Calculated properties

PBEsol run on rutile tin dioxide in No. 136, pressure: 12 GPa (remark: without LO-TO splitting) finished: highest phonon wavenumber at q = 0 (without LO–TO splitting) = 803 cm-1 [observed: SnO2 (rutile, P42/mnm) at ambient pressure: highest zone-centre phonon 782 cm⁻¹ (single crystal, B2g, Raman active)]
PBE run on NaCl-type yttrium monoselenide, biaxially strained by -2% in the (001) plane finished: average volume per atom = 23 Å³/atom [observed: unstrained YSe (Fm-3m): volume 23.76 Å³/atom (diffraction)]
SevenNet-l3i5 (machine-learned potential) run on monoclinic ScGaO₃ in No. 12 finished: Hill shear modulus = 63.47 GPa, Hill Young's modulus EH = 166.1 GPa
PBEsol run on half-Heusler LiZnAs in F-43m finished: density = 4.804 g/cm^3, ⟨dNN⟩ = 2.547 angstrom, unit cell dimension a = 5.883 angstrom, average nearest-neighbor distance at the 8-coordinate As site = 2.547 angstrom [observed: density 4.58 g/cm³ (zincblende), a = 5.91 Å (C1)]
PBEsol run on HfNiSi in F-43m, +1.5% biaxial strain in the (001) plane (remark: without LO-TO splitting) finished: highest phonon wavenumber at q = 0 (without LO–TO splitting) = 317 cm-1
HSE06 run on STAS (Sr₃Al₃Si₂TaO₁₄), in the Sr₃Ga₃Si₂TaO₁₄ lattice finished: calculated band gap = 6.3 eV
PBE run on tetragonal Co₂FeAl in No. 123 (remark: doubtful) finished: density of states within about 0.2 eV of the Fermi energy = 0.286 states/eV per atom, degree of spin polarisation around EF = 40.20 %
GFN1-xTB (tight binding) run on β-tungsten finished: average volume per atom = 18 Å³/atom [observed: volume 16.42 Å³/atom (diffraction)]
GFN1-xTB (tight binding) run on rhombohedral SnSi₆Ge₇ in No. 146 (remark: without LO-TO splitting) finished: highest phonon wavenumber at q = 0 (without LO–TO splitting) = 340 cm-1
vdW-DF-cx run on tetragonal SnPbS₂ in No. 99 finished: calculated band gap = 0.2 eV [observed: SnPbS2 (Pnma): optical gap 1.05 eV]
LDA run on cubic titanium dioxide in No. 227 finished: average volume per atom = 24 Å³/atom [observed: TiO2 (P42/mnm): volume 10.41 Å³/atom (diffraction)]
WC run on CuNi7 in Fm-3m finished: density of states within about 0.2 eV of the Fermi energy = 1.431 states/eV per atom, degree of spin polarisation around EF = -74.06 %, maximum site-projected spin moment = 0.623 Bohr magnetons
PET-OMat-S (machine-learned potential) run on trigonal CrTiNbN₃ in No. 156 finished: B0 = 262 GPa
optB88-vdW run on monoclinic ordered Hf₀.₅Zr₀.₅Cl₄ in No. 3, biaxially strained by +1% in the (001) plane finished: average volume per atom = 27 Å³/atom
PBE run on orthorhombic ordered Ta₀.₂₅Nb₀.₇₅N in No. 65 finished: ΔEf = -1.0 eV per atom
PBEsol run on tetragonal Cu₂CdWO₄ in No. 107, pressure: 8 GPa (remark: doubtful: the gap is so narrow that the bands may be crossed or inverted) finished: calculated band gap = 0.1 eV